Relaxed structures from a DFT study of Bi on Mg's site in MgF2 (P42/mnm)

They can include metastable forms and reference structures, such as a clean host or a free molecule. Learned potentials proposed many of the starting structures, and made any amorphous part.

A periodic cell (BiF52Mg25, charge +1), relaxed in DD-RSH-CAM with forces of up to 0.15 eV/Å left:
78
Lattice="9.2388 0 -3.0447 0 4.6194 -9.1341 4.6194 9.2388 0" pbc="T T T"
Mg 6.877 6.967 -10.633
F 10.166 8.322 -10.649
F 8.34 10.086 -10.634
Mg 11.436 11.463 -10.616
F 10.096 12.922 -10.636
F 8.317 5.536 -10.503
Mg 4.63 9.292 -9.157
F 12.415 12.457 -9.154
Mg 4.614 4.643 -9.136
F 6.003 6.045 -9.133
F 10.652 6.045 -9.147
F 1.537 6.173 -9.142
F 7.83 7.817 -9.132
F 3.274 7.891 -9.145
Mg 9.254 9.175 -9.119
F 10.614 10.608 -9.104
F 5.971 10.781 -9.145
F 7.737 12.516 -9.143
Bi 4.724 13.742 -9.14
Mg 9.234 4.622 -8.963
F 5.545 8.382 -7.659
F 12.963 10.174 -7.692
F 5.497 3.713 -7.633
F 3.711 5.543 -7.614
Mg 6.919 6.939 -7.607
Mg 2.407 7.021 -7.578
F 10.151 8.309 -7.603
F 8.348 10.107 -7.632
F 3.707 10.17 -7.631
Mg 7.021 11.493 -7.562
Mg 11.525 11.554 -7.62
F 8.313 5.517 -7.549
F 0.996 3.64 -7.295
F 3.28 3.181 -6.071
F 7.806 3.209 -6.098
Mg 4.627 4.629 -6.098
F 6.019 6.03 -6.108
F 10.624 5.989 -6.127
F 7.841 7.827 -6.1
F 3.243 7.87 -6.069
Mg 9.244 9.219 -6.088
Mg 4.651 9.264 -6.147
F 6.087 10.607 -6.077
F 10.627 10.644 -6.103
Mg 9.218 4.589 -6.049
F 5.541 8.332 -4.653
F 12.937 10.158 -4.736
Mg 2.341 2.304 -4.565
Mg 6.87 2.337 -4.598
F 5.529 3.734 -4.569
F 10.161 3.704 -4.564
F 3.724 5.543 -4.585
F 8.328 5.48 -4.553
Mg 11.442 6.842 -4.614
Mg 2.318 6.927 -4.571
Mg 6.946 6.917 -4.596
F 10.141 8.312 -4.581
F 8.363 10.135 -4.557
F 0.904 3.689 -4.496
Mg 4.623 9.247 -3.231
F 3.257 3.245 -3.078
Mg 4.63 4.663 -3.072
F 6.071 5.991 -3.079
F 7.896 7.784 -3.081
Mg 9.246 9.218 -3.053
F 1.431 1.419 -3.037
F 6.081 1.362 -3.041
F 7.864 3.126 -3.046
Mg 9.228 4.566 -3.04
F 10.588 5.962 -3.045
F 12.267 7.726 -3.045
F 3.201 7.83 -3.04
F 5.62 8.261 -1.852
Mg 2.41 2.403 -1.572
Mg 7.017 6.866 -1.591
F 3.734 0.926 -1.54
F 5.536 3.769 -1.538
F 3.707 5.55 -1.543

A periodic cell (BiF52Mg25, net moment 1 μB), relaxed in DD-RSH-CAM:
78
Lattice="9.2388 0 -3.0447 0 4.6194 -9.1341 4.6194 9.2388 0" pbc="T T T"
Mg 6.888 6.929 -10.62
F 10.144 8.292 -10.647
F 8.337 10.108 -10.642
Mg 11.445 11.478 -10.621
F 10.091 12.92 -10.613
F 8.194 5.505 -10.241
Mg 4.656 9.294 -9.164
Mg 4.598 4.651 -9.127
F 1.738 6.063 -9.139
F 5.943 6.083 -9.097
F 10.658 6.075 -9.111
F 3.28 7.919 -9.14
F 7.798 7.851 -9.113
Mg 9.225 9.193 -9.121
F 10.606 10.598 -9.117
F 6.043 10.696 -9.148
F 12.424 12.407 -9.12
F 7.793 12.503 -9.137
Mg 9.235 4.615 -8.921
F 3.722 10.188 -7.652
F 12.955 10.158 -7.733
F 5.514 3.722 -7.638
F 3.752 5.544 -7.563
Mg 6.914 6.932 -7.601
Mg 2.413 6.996 -7.576
F 10.138 8.325 -7.603
F 5.537 8.374 -7.646
F 8.324 10.131 -7.63
Mg 11.52 11.54 -7.617
Mg 6.977 11.557 -7.581
F 8.317 5.523 -7.492
F 1.052 3.734 -7.188
Mg 4.649 9.276 -6.167
F 3.313 3.167 -6.056
F 7.79 3.228 -6.104
Mg 4.654 4.609 -6.085
F 6.038 6.019 -6.085
F 10.628 5.976 -6.108
F 7.834 7.833 -6.102
F 3.243 7.877 -6.078
Mg 9.218 9.243 -6.101
F 6.082 10.624 -6.083
F 10.558 10.685 -6.131
Mg 9.222 4.576 -6.019
F 12.819 10.118 -5
F 5.554 8.33 -4.695
Mg 2.351 2.313 -4.569
Mg 6.894 2.296 -4.606
F 5.547 3.722 -4.556
F 3.734 5.528 -4.584
Mg 2.316 6.926 -4.571
Mg 6.957 6.92 -4.586
Mg 11.459 6.856 -4.611
F 10.12 8.309 -4.623
F 0.916 3.695 -4.453
F 10.15 3.665 -4.535
F 8.334 5.479 -4.541
F 8.357 10.131 -4.549
Mg 4.637 9.236 -3.265
F 1.448 1.446 -3.066
F 3.266 3.255 -3.07
Mg 4.646 4.66 -3.066
F 6.073 6.001 -3.074
F 3.213 7.778 -3.075
F 7.928 7.77 -3.09
Mg 9.273 9.202 -3.06
F 6.078 1.35 -3.05
F 7.828 3.157 -3.038
Mg 9.215 4.559 -3.023
F 10.591 5.934 -3.046
F 12.134 7.79 -3.048
F 5.676 8.346 -1.946
F 3.781 0.933 -1.574
Mg 2.427 2.375 -1.566
Mg 6.983 6.924 -1.567
F 5.534 3.745 -1.545
F 3.728 5.561 -1.54
Bi 4.625 9.236 -0.005

A periodic cell (BiF52Mg25, charge -1), relaxed in DD-RSH-CAM with forces of up to 0.36 eV/Å left:
78
Lattice="9.2388 0 -3.0447 0 4.6194 -9.1341 4.6194 9.2388 0" pbc="T T T"
Mg 6.891 6.94 -10.636
F 10.149 8.319 -10.619
F 8.334 10.111 -10.638
Mg 11.482 11.46 -10.587
F 10.123 12.936 -10.648
F 8.264 5.593 -10.289
F 1.59 6.252 -9.164
F 3.284 7.915 -9.158
Mg 4.644 9.288 -9.164
Mg 4.607 4.624 -9.137
F 10.671 6.048 -9.112
F 5.966 6.061 -9.116
F 7.791 7.873 -9.121
Mg 9.23 9.206 -9.114
F 10.604 10.608 -9.095
F 6.047 10.65 -9.149
F 7.849 12.437 -9.145
F 12.369 12.452 -9.095
Bi 4.61 13.833 -9.119
Mg 9.25 4.59 -8.949
F 12.977 10.135 -7.85
F 5.499 3.727 -7.661
F 5.53 8.316 -7.673
F 3.722 5.524 -7.594
Mg 6.927 6.931 -7.615
Mg 2.39 6.98 -7.59
F 10.135 8.326 -7.592
F 3.731 10.125 -7.622
F 8.323 10.102 -7.645
Mg 6.974 11.518 -7.573
Mg 11.56 11.541 -7.559
F 8.358 5.6 -7.547
F 1.104 3.353 -6.714
Mg 4.686 9.203 -6.167
F 7.613 3.508 -6.14
Mg 4.666 4.595 -6.097
F 6.03 6.031 -6.097
F 10.615 6.026 -6.088
F 3.249 7.829 -6.09
F 7.831 7.828 -6.083
Mg 9.201 9.261 -6.081
F 10.466 10.739 -6.133
F 3.42 3.104 -6.04
Mg 9.172 4.655 -6.013
F 6.234 10.367 -6.045
F 12.805 10.549 -5.463
Mg 2.305 2.322 -4.623
Mg 6.893 2.341 -4.606
F 10.125 3.727 -4.558
F 3.727 5.532 -4.587
Mg 2.313 6.931 -4.566
Mg 6.936 6.928 -4.564
Mg 11.471 6.875 -4.587
F 5.507 8.262 -4.633
F 10.137 8.329 -4.584
F 5.543 3.755 -4.53
F 8.332 5.543 -4.505
F 8.361 10.126 -4.52
F 0.876 3.715 -4.328
Mg 4.615 9.272 -3.23
F 1.505 1.401 -3.088
F 3.258 3.252 -3.085
Mg 4.633 4.651 -3.064
F 6.07 5.987 -3.058
F 3.189 7.819 -3.062
F 7.894 7.796 -3.061
F 6.012 1.42 -3.034
F 7.815 3.205 -3.027
Mg 9.215 4.567 -3.014
F 10.575 5.934 -3.022
F 12.265 7.599 -3.015
Mg 9.256 9.232 -3.042
F 5.6 8.268 -1.888
Mg 2.379 2.397 -1.595
F 3.712 5.537 -1.56
F 3.736 0.919 -1.529
F 5.527 3.746 -1.539
Mg 6.969 6.916 -1.541

A periodic cell (BiF52Mg25, charge -2, net moment 1 μB), relaxed in DD-RSH-CAM with forces of up to 0.10 eV/Å left:
78
Lattice="9.2388 0 -3.0447 0 4.6194 -9.1341 4.6194 9.2388 0" pbc="T T T"
Mg 6.847 6.987 -10.599
F 10.112 8.408 -10.604
F 8.288 10.141 -10.644
Mg 11.456 11.536 -10.582
F 10.067 12.968 -10.565
F 8.127 5.603 -10.353
Mg 4.507 4.665 -9.106
Mg 9.232 4.653 -9.073
F 5.893 6.105 -9.085
F 10.602 6.117 -9.115
F 1.534 6.276 -9.131
F 7.773 7.883 -9.075
F 3.308 7.951 -9.095
Mg 9.168 9.267 -9.096
Mg 4.659 9.412 -9.14
F 10.588 10.655 -9.089
F 7.776 12.453 -9.089
F 12.394 12.457 -9.017
F 6.439 10.308 -8.809
F 12.925 10.162 -7.675
F 5.459 3.745 -7.62
F 8.278 5.566 -7.581
Mg 2.308 7.002 -7.619
Mg 6.872 6.952 -7.585
Mg 11.517 6.965 -7.631
F 5.468 8.306 -7.559
F 10.134 8.366 -7.6
F 3.706 10.167 -7.566
Mg 11.502 11.561 -7.562
F 3.687 5.546 -7.544
F 8.476 10.187 -7.508
Mg 7.058 11.519 -7.481
F 1.18 3.598 -7.039
F 10.491 6.104 -6.166
F 7.687 3.377 -6.12
Mg 4.625 4.641 -6.07
Mg 9.166 4.649 -6.075
F 6.011 6.035 -6.061
F 7.816 7.843 -6.08
F 3.189 7.87 -6.082
Mg 4.624 9.249 -6.096
F 10.553 10.719 -6.068
F 3.385 3.137 -5.969
Mg 9.243 9.237 -6.043
F 6.114 10.546 -5.995
F 8.223 1.186 -5.002
Mg 2.311 2.333 -4.551
Mg 6.881 2.389 -4.57
F 10.1 3.787 -4.574
F 3.662 5.531 -4.591
F 8.291 5.518 -4.555
Mg 11.417 6.83 -4.626
F 5.497 8.33 -4.63
F 10.11 8.319 -4.589
F 0.896 3.773 -4.463
F 5.513 3.771 -4.533
Mg 6.917 6.962 -4.526
F 8.33 10.098 -4.515
F 1.391 1.544 -3.084
F 3.285 3.144 -3.084
Mg 4.544 4.649 -3.052
F 6.013 5.973 -3.099
F 7.995 7.7 -3.096
F 3.193 7.795 -3.087
Mg 4.648 9.329 -3.087
F 6.023 1.41 -3.027
F 7.776 3.238 -3.003
Mg 9.187 4.614 -3.021
F 10.56 6.019 -3.002
Bi 13.26 8.54 -3.026
Mg 9.22 9.201 -3.013
F 5.921 8.444 -2.062
F 3.277 5.238 -1.728
F 3.72 0.941 -1.534
Mg 2.315 2.392 -1.514
F 5.501 3.824 -1.523
Mg 6.785 6.879 -1.456
F 4.84 6.641 -0.861

A periodic cell (BiF52Mg25, charge -5), relaxed in DD-RSH-CAM with forces of up to 0.16 eV/Å left:
78
Lattice="9.2388 0 -3.0447 0 4.6194 -9.1341 4.6194 9.2388 0" pbc="T T T"
Mg 6.876 7.011 -10.692
Mg 11.635 11.527 -10.683
F 10.203 8.413 -10.624
F 8.376 10.155 -10.619
F 9.806 12.575 -10.423
F 8.539 6.43 -9.971
Mg 9.101 4.737 -9.401
Mg 4.577 4.608 -9.16
F 3.673 11.052 -9.154
F 5.973 6.082 -9.087
F 1.604 6.153 -9.14
F 3.251 7.952 -9.123
Mg 9.247 9.261 -9.1
Mg 4.558 9.41 -9.014
F 6.159 10.62 -9.017
F 10.657 10.595 -9.033
F 12.436 12.442 -9.04
F 7.743 12.496 -9.049
F 7.658 8.244 -8.86
F 5.444 3.704 -7.667
F 3.743 5.558 -7.635
F 8.373 5.605 -7.612
Mg 2.306 6.953 -7.615
Mg 6.928 6.989 -7.643
F 10.137 8.283 -7.64
F 12.974 10.076 -7.552
Mg 11.582 11.534 -7.586
F 5.438 8.329 -7.524
F 8.444 10.239 -7.532
Mg 6.958 11.55 -7.532
F 1.037 3.574 -7.212
F 3.602 9.981 -7.187
F 7.639 3.534 -6.303
Mg 4.625 4.65 -6.166
Mg 9.24 4.588 -6.163
F 10.653 5.933 -6.176
F 6.016 6.072 -6.158
F 1.548 5.942 -6.085
F 7.728 7.885 -6.11
Mg 9.266 9.198 -6.094
F 10.647 10.656 -6.116
F 3.316 3.142 -6.013
F 3.242 7.725 -6.038
F 6.132 10.491 -6.02
Mg 4.654 9.127 -5.923
F 8.632 1.754 -5.223
F 5.667 3.877 -4.827
F 9.867 7.939 -4.835
Mg 2.33 2.229 -4.552
F 10.197 3.77 -4.587
F 3.769 5.455 -4.646
F 8.357 5.516 -4.632
Mg 2.347 6.806 -4.564
Mg 11.679 6.846 -4.566
Mg 6.932 6.869 -4.57
Mg 6.959 2.364 -4.536
F 0.911 3.592 -4.486
F 5.545 8.215 -4.524
F 8.423 10.047 -4.549
F 3.205 7.78 -3.154
F 3.168 3.138 -3.091
Mg 4.799 4.324 -3.081
Mg 9.268 4.632 -3.064
F 6.15 5.844 -3.076
F 7.88 7.699 -3.074
Mg 9.375 8.954 -3.059
F 6.21 10.482 -3.073
F 5.555 2.492 -3.032
F 7.821 3.439 -3.039
F 10.56 5.987 -3.045
Bi 12.151 9.261 -3.04
Mg 4.531 9.287 -2.755
F 3.648 5.329 -1.994
F 5.656 8.144 -1.803
F 3.788 0.863 -1.561
Mg 2.321 2.282 -1.549
Mg 6.943 6.872 -1.486
F 5.602 3.926 -1.227

A periodic cell (BiF52Mg25, charge -1), relaxed in HSE06 with forces of up to 0.16 eV/Å left:
78
Lattice="9.2388 0 -3.0447 0 4.6194 -9.1341 4.6194 9.2388 0" pbc="T T T"
Bi 13.852 13.844 -12.173
Mg 6.887 6.945 -10.637
F 10.159 8.309 -10.62
F 8.338 10.12 -10.634
Mg 11.483 11.461 -10.576
F 10.127 12.926 -10.648
F 8.259 5.602 -10.313
F 1.577 6.241 -9.17
F 3.277 7.916 -9.158
Mg 4.634 9.29 -9.165
F 6.035 10.649 -9.152
Mg 4.608 4.625 -9.136
F 10.663 6.032 -9.121
F 5.962 6.054 -9.117
F 7.792 7.883 -9.124
Mg 9.241 9.201 -9.114
F 10.615 10.597 -9.078
F 7.844 12.453 -9.146
F 12.365 12.479 -9.095
Mg 9.241 4.59 -8.964
F 12.993 10.161 -7.846
F 5.506 3.71 -7.667
F 5.524 8.3 -7.681
F 8.327 10.111 -7.655
F 3.718 5.525 -7.591
F 8.365 5.615 -7.55
Mg 6.928 6.931 -7.616
Mg 2.391 6.975 -7.591
F 10.141 8.317 -7.584
F 3.727 10.136 -7.619
Mg 6.973 11.52 -7.591
Mg 11.576 11.54 -7.543
F 1.08 3.326 -6.729
Mg 4.688 9.2 -6.168
F 3.421 3.105 -6.055
F 7.591 3.54 -6.125
Mg 4.675 4.587 -6.098
F 6.029 6.023 -6.096
F 10.618 6.011 -6.098
F 3.246 7.843 -6.084
F 7.832 7.837 -6.081
Mg 9.194 9.268 -6.08
F 6.255 10.335 -6.06
F 10.468 10.735 -6.119
Mg 9.17 4.656 -6.011
F 12.834 10.581 -5.448
Mg 2.291 2.322 -4.638
Mg 6.897 2.336 -4.587
F 10.132 3.72 -4.559
F 3.722 5.539 -4.595
Mg 2.313 6.93 -4.567
Mg 6.934 6.928 -4.561
Mg 11.468 6.877 -4.588
F 5.498 8.246 -4.629
F 10.142 8.327 -4.585
F 5.54 3.744 -4.519
F 8.338 5.559 -4.497
F 8.358 10.144 -4.517
F 0.858 3.686 -4.33
Mg 4.623 9.272 -3.213
F 1.513 1.37 -3.09
F 3.246 3.262 -3.1
Mg 4.622 4.654 -3.065
F 6.068 5.975 -3.054
F 3.195 7.834 -3.054
F 7.897 7.804 -3.059
F 6.016 1.404 -3.032
F 7.827 3.208 -3.023
Mg 9.224 4.566 -3.013
F 10.581 5.936 -3.02
F 12.276 7.608 -3.01
Mg 9.252 9.232 -3.042
F 5.6 8.258 -1.863
Mg 2.375 2.393 -1.604
F 3.702 5.547 -1.559
F 3.735 0.931 -1.529
F 5.522 3.738 -1.542
Mg 6.971 6.912 -1.54

A periodic cell (BiF52Mg25, charge -5), relaxed in HSE06 with forces of up to 0.19 eV/Å left:
78
Lattice="9.2388 0 -3.0447 0 4.6194 -9.1341 4.6194 9.2388 0" pbc="T T T"
Mg 6.883 6.987 -10.699
Mg 11.65 11.563 -10.688
F 10.228 8.42 -10.644
F 8.394 10.177 -10.635
F 9.846 12.581 -10.444
F 8.626 6.487 -10.02
Mg 9.104 4.744 -9.424
Mg 4.586 4.607 -9.164
F 5.999 6.042 -9.096
F 1.544 6.08 -9.14
F 3.226 7.917 -9.138
Mg 9.247 9.248 -9.117
F 3.766 11.151 -9.137
F 7.742 12.518 -9.057
F 12.436 12.468 -9.05
Mg 4.532 9.41 -9.028
F 6.187 10.57 -9.03
F 10.663 10.586 -9.041
F 7.63 8.251 -8.877
F 5.436 3.676 -7.66
F 3.747 5.567 -7.642
F 8.381 5.626 -7.629
Mg 2.278 6.921 -7.62
Mg 6.924 6.986 -7.639
F 10.133 8.249 -7.65
Mg 11.574 11.537 -7.591
F 5.41 8.295 -7.539
F 12.97 10.101 -7.544
F 8.468 10.253 -7.537
Mg 6.959 11.54 -7.55
F 1.003 3.561 -7.292
F 3.571 9.962 -7.217
F 7.611 3.557 -6.298
Mg 9.241 4.575 -6.165
Mg 4.616 4.651 -6.154
F 10.654 5.921 -6.159
F 1.575 5.865 -6.072
F 6.012 6.065 -6.145
F 7.72 7.911 -6.103
Mg 9.276 9.19 -6.095
F 10.669 10.626 -6.101
F 3.301 3.157 -6.014
F 3.227 7.718 -6.035
F 6.118 10.468 -6.048
Mg 4.639 9.115 -5.922
F 8.698 1.818 -5.185
F 5.672 3.863 -4.807
F 9.896 7.941 -4.807
Mg 2.313 2.216 -4.563
F 10.212 3.78 -4.575
F 3.783 5.458 -4.597
F 8.362 5.538 -4.63
Mg 2.34 6.797 -4.551
Mg 6.931 6.886 -4.554
F 8.427 10.078 -4.564
Mg 6.958 2.343 -4.524
F 0.875 3.573 -4.531
Mg 11.699 6.884 -4.547
F 5.513 8.207 -4.49
F 3.124 3.164 -3.094
Mg 4.782 4.31 -3.068
Mg 9.276 4.648 -3.067
F 6.139 5.85 -3.053
F 7.882 7.747 -3.063
F 3.2 7.81 -3.143
Mg 9.406 9.032 -3.059
F 6.219 10.423 -3.088
F 5.486 2.395 -3.036
F 7.786 3.462 -3.034
F 10.617 5.995 -3.047
Bi 12.208 9.29 -3.047
Mg 4.521 9.302 -2.725
F 3.63 5.321 -1.936
F 5.621 8.155 -1.727
F 3.784 0.882 -1.558
Mg 2.288 2.255 -1.547
Mg 6.946 6.887 -1.483
F 5.589 3.888 -1.243

A periodic cell (BiF52Mg25, charge -4, net moment 1 μB), relaxed in HSE06 with forces of up to 0.15 eV/Å left:
78
Lattice="9.2388 0 -3.0447 0 4.6194 -9.1341 4.6194 9.2388 0" pbc="T T T"
Mg 6.818 7.019 -10.598
F 10.094 8.38 -10.624
F 8.251 10.128 -10.606
Mg 11.512 11.57 -10.568
F 10.056 12.957 -10.506
F 8.312 6.016 -10.231
Mg 9.188 4.634 -9.283
Mg 4.515 9.441 -9.151
Mg 4.481 4.655 -9.089
F 5.898 6.059 -9.083
F 10.59 6.14 -9.074
F 1.514 6.158 -9.149
Mg 9.182 9.264 -9.109
F 10.591 10.648 -9.06
F 7.816 12.413 -9.117
F 3.28 7.849 -9.033
F 7.659 8.05 -9.023
F 7.8 3.225 -8.909
F 6.218 10.445 -8.77
F 5.44 3.712 -7.605
F 8.29 5.593 -7.617
Mg 2.245 6.925 -7.605
Mg 6.866 6.949 -7.616
Mg 11.507 6.957 -7.628
F 10.125 8.384 -7.609
F 12.91 10.13 -7.604
F 3.693 5.532 -7.504
F 5.443 8.294 -7.542
F 3.603 10.058 -7.482
F 8.43 10.215 -7.544
Mg 11.516 11.538 -7.514
Mg 7.026 11.582 -7.498
F 1.472 3.861 -7.032
F 10.511 6.109 -6.175
F 7.594 3.488 -6.113
Mg 9.189 4.638 -6.14
F 6.021 6.029 -6.087
F 3.191 7.835 -6.077
F 7.814 7.889 -6.138
Mg 9.221 9.266 -6.061
Mg 4.643 4.62 -6.021
Mg 4.612 9.225 -6.035
F 6.057 10.6 -6.013
F 10.554 10.7 -6.028
F 3.47 3.05 -5.938
F 8.339 1.43 -5.018
F 10.024 3.704 -4.578
F 8.401 5.585 -4.649
Mg 11.466 6.859 -4.563
Mg 7.003 7.006 -4.577
F 5.54 8.314 -4.599
F 10.089 8.318 -4.647
Mg 2.31 2.325 -4.539
Mg 6.87 2.415 -4.523
F 0.903 3.737 -4.506
F 5.467 3.736 -4.48
F 3.665 5.529 -4.546
F 8.29 10.06 -4.503
F 6.264 5.82 -3.327
F 3.221 7.804 -3.182
F 1.4 1.509 -3.078
F 3.294 3.153 -3.087
Mg 9.154 4.64 -3.051
F 8.113 7.654 -3.118
F 5.968 1.451 -3.016
F 7.715 3.327 -2.991
Bi 13.144 8.41 -3.024
Mg 9.285 9.179 -3.002
Mg 4.558 4.759 -2.93
F 10.47 6.027 -2.924
Mg 4.607 9.249 -2.845
F 6.11 8.445 -2.064
F 2.999 5.051 -1.585
F 3.731 0.949 -1.535
Mg 2.3 2.382 -1.512
F 5.406 3.701 -1.467
F 4.953 6.13 -1.525
Mg 6.776 6.815 -1.482

A periodic cell (BiF52Mg25, charge -3), relaxed in HSE06:
78
Lattice="9.2388 0 -3.0447 0 4.6194 -9.1341 4.6194 9.2388 0" pbc="T T T"
Mg 6.825 7.003 -10.614
F 10.12 8.402 -10.628
F 8.27 10.129 -10.634
Mg 11.53 11.554 -10.582
F 10.113 12.988 -10.556
F 8.127 5.647 -10.445
Mg 9.226 4.624 -9.203
Mg 4.507 4.656 -9.11
F 5.879 6.103 -9.095
F 1.471 6.203 -9.131
F 10.507 6.194 -9.121
F 3.285 7.894 -9.105
F 7.766 7.901 -9.08
Mg 9.183 9.268 -9.109
Mg 4.624 9.395 -9.111
F 10.597 10.653 -9.091
F 7.814 12.426 -9.117
F 12.433 12.457 -8.954
F 6.404 10.292 -8.767
F 5.453 3.726 -7.63
F 8.276 5.575 -7.641
Mg 6.872 6.94 -7.598
Mg 2.276 6.966 -7.621
Mg 11.482 6.953 -7.638
F 10.137 8.392 -7.599
F 12.9 10.134 -7.608
F 3.689 5.548 -7.54
F 5.449 8.274 -7.542
F 3.649 10.071 -7.526
F 8.485 10.217 -7.527
Mg 11.505 11.542 -7.54
Mg 7.053 11.56 -7.495
F 1.507 3.85 -6.967
F 10.451 6.144 -6.159
F 7.607 3.469 -6.134
Mg 4.626 4.62 -6.061
Mg 9.159 4.656 -6.113
F 6.003 6.029 -6.061
F 3.192 7.837 -6.078
F 7.812 7.859 -6.105
Mg 4.606 9.231 -6.039
Mg 9.227 9.256 -6.045
F 6.054 10.595 -6.029
F 10.575 10.698 -6.022
F 3.513 3.024 -5.93
F 8.363 1.428 -4.968
Mg 2.3 2.334 -4.559
F 10.078 3.763 -4.588
F 3.604 5.498 -4.603
F 8.287 5.529 -4.584
Mg 11.452 6.905 -4.598
F 5.518 8.329 -4.591
F 10.092 8.334 -4.604
Mg 6.879 2.426 -4.539
F 0.906 3.768 -4.477
F 5.51 3.795 -4.492
Mg 6.934 6.982 -4.529
F 8.268 10.055 -4.504
F 3.222 7.781 -3.156
F 1.381 1.521 -3.101
F 3.302 3.117 -3.08
F 6.032 5.953 -3.145
F 8.072 7.638 -3.089
F 5.975 1.441 -3.035
F 7.756 3.295 -2.978
Mg 9.192 4.636 -3.041
Mg 4.506 4.687 -3.017
F 10.537 6.034 -2.986
Bi 13.259 8.425 -3.042
Mg 9.235 9.192 -3.008
Mg 4.603 9.292 -2.908
F 6.072 8.48 -2.042
F 3.148 5.188 -1.727
F 3.708 0.937 -1.53
Mg 2.27 2.355 -1.525
F 5.475 3.821 -1.506
Mg 6.801 6.848 -1.46
F 4.868 6.498 -1.032

A periodic cell (BiF52Mg25, charge +1), relaxed in HSE06:
78
Lattice="9.2388 0 -3.0447 0 4.6194 -9.1341 4.6194 9.2388 0" pbc="T T T"
Mg 6.833 6.994 -10.595
F 10.154 8.297 -10.632
F 8.312 10.09 -10.639
Mg 11.448 11.455 -10.606
F 10.132 12.927 -10.635
F 8.224 5.608 -10.316
Mg 4.609 4.639 -9.127
F 10.651 6.02 -9.143
F 1.602 6.117 -9.134
F 5.948 6.075 -9.097
F 3.274 7.901 -9.133
F 7.785 7.876 -9.103
Mg 9.227 9.192 -9.107
Mg 4.633 9.299 -9.14
F 10.594 10.605 -9.094
F 5.985 10.733 -9.132
F 12.436 12.447 -9.147
F 7.785 12.508 -9.139
Mg 9.243 4.605 -8.954
F 12.952 10.179 -7.679
F 5.503 3.716 -7.624
F 3.714 5.55 -7.596
Mg 6.912 6.94 -7.584
Mg 11.537 6.932 -7.607
Mg 2.418 7.016 -7.561
F 10.139 8.31 -7.591
F 5.539 8.373 -7.63
F 8.32 10.129 -7.614
F 3.689 10.157 -7.614
Mg 6.985 11.531 -7.588
Mg 11.522 11.557 -7.614
F 8.31 5.534 -7.529
F 0.928 3.693 -7.448
F 3.237 3.22 -6.074
F 7.77 3.262 -6.099
Mg 4.616 4.636 -6.092
F 6.013 6.025 -6.077
F 10.607 5.979 -6.117
F 7.848 7.831 -6.072
Mg 9.228 9.232 -6.083
Mg 4.643 9.271 -6.13
F 6.049 10.644 -6.084
F 10.566 10.677 -6.111
Mg 9.206 4.592 -6.032
F 3.241 7.88 -6.042
F 12.851 10.229 -4.896
Mg 2.332 2.298 -4.56
Mg 6.83 2.366 -4.61
F 3.701 5.559 -4.584
Mg 11.448 6.839 -4.604
Mg 6.945 6.917 -4.569
F 5.56 8.332 -4.636
F 10.155 8.316 -4.57
F 0.901 3.668 -4.482
F 10.152 3.676 -4.547
F 5.513 3.755 -4.539
F 8.305 5.476 -4.515
F 8.36 10.153 -4.543
Mg 4.632 9.227 -3.21
F 3.251 3.259 -3.083
Mg 4.597 4.697 -3.06
Bi 9.122 0.126 -3.034
F 6.129 1.322 -3.036
F 1.439 1.388 -3.019
F 7.903 3.063 -3.034
Mg 9.223 4.557 -3.018
F 6.023 6.041 -3.044
F 10.575 5.963 -3.035
F 12.33 7.681 -3.037
F 3.214 7.82 -3.028
F 7.866 7.819 -3.046
Mg 9.251 9.216 -3.042
F 5.55 8.314 -1.669
Mg 2.425 2.396 -1.565
F 5.52 3.777 -1.553
F 3.765 0.948 -1.547
F 3.681 5.541 -1.528
Mg 6.981 6.898 -1.539

A periodic cell (BiF52Mg25, charge -1), relaxed in DD-RSH-CAM with forces of up to 0.33 eV/Å left:
78
Lattice="9.2388 0 -3.0447 0 4.6194 -9.1341 4.6194 9.2388 0" pbc="T T T"
Mg 6.893 6.939 -10.638
F 10.153 8.319 -10.621
F 8.334 10.108 -10.637
Mg 11.485 11.464 -10.59
F 10.125 12.939 -10.646
F 8.263 5.586 -10.296
F 1.605 6.238 -9.156
F 3.287 7.915 -9.157
Mg 4.645 9.289 -9.166
F 6.047 10.653 -9.15
Mg 4.609 4.626 -9.136
F 5.965 6.066 -9.118
F 10.666 6.058 -9.112
F 7.795 7.868 -9.123
Mg 9.233 9.205 -9.114
F 10.606 10.611 -9.097
F 7.851 12.439 -9.145
F 12.38 12.446 -9.094
Bi 4.613 13.836 -9.125
Mg 9.248 4.592 -8.949
F 12.982 10.135 -7.854
F 5.512 3.734 -7.664
F 5.532 8.317 -7.675
F 8.316 10.096 -7.651
F 3.724 5.521 -7.59
Mg 6.927 6.931 -7.615
Mg 2.396 6.982 -7.586
F 10.14 8.331 -7.589
F 3.733 10.129 -7.627
Mg 6.978 11.52 -7.575
Mg 11.564 11.534 -7.555
F 8.353 5.595 -7.544
F 1.139 3.385 -6.707
Mg 4.688 9.204 -6.17
F 7.626 3.493 -6.129
Mg 4.67 4.592 -6.097
F 6.031 6.032 -6.096
F 10.612 6.027 -6.087
F 3.254 7.83 -6.088
F 7.831 7.827 -6.083
Mg 9.194 9.266 -6.082
F 6.227 10.377 -6.052
F 10.436 10.758 -6.138
F 3.438 3.091 -6.037
Mg 9.173 4.655 -6.008
F 12.747 10.498 -5.469
Mg 2.3 2.326 -4.625
Mg 6.883 2.341 -4.605
F 10.125 3.723 -4.552
F 3.722 5.527 -4.589
Mg 2.312 6.931 -4.565
Mg 6.936 6.928 -4.564
Mg 11.469 6.877 -4.586
F 5.511 8.266 -4.635
F 10.137 8.335 -4.589
F 5.546 3.761 -4.526
F 8.331 5.541 -4.504
F 8.348 10.12 -4.515
F 0.873 3.717 -4.324
Mg 4.615 9.266 -3.229
F 1.487 1.41 -3.085
F 3.257 3.25 -3.084
Mg 4.63 4.653 -3.064
F 6.067 5.99 -3.057
F 3.194 7.806 -3.062
F 7.898 7.791 -3.06
F 6.013 1.416 -3.036
F 7.816 3.202 -3.028
Mg 9.216 4.567 -3.012
F 10.574 5.936 -3.022
F 12.257 7.617 -3.02
Mg 9.255 9.23 -3.043
F 5.606 8.272 -1.883
Mg 2.379 2.395 -1.593
F 3.71 5.538 -1.558
F 3.735 0.917 -1.531
F 5.528 3.747 -1.541
Mg 6.97 6.915 -1.54
